Computed values

GW (G₀W₀@PBEsol) run on ε-iron monosilicide, +0.8% uniaxial strain parallel to [001] (remark: doubtful: the step to a band edge, which was taken from another method's bands, may not hold here) finished: computed minimum direct band gap = 0.174 eV [experimental value: unstrained FeSi (cubic FeSi (B20), P213): smallest direct gap = 0.07 eV (single crystal, 7 K, spectroscopic ellipsometry)]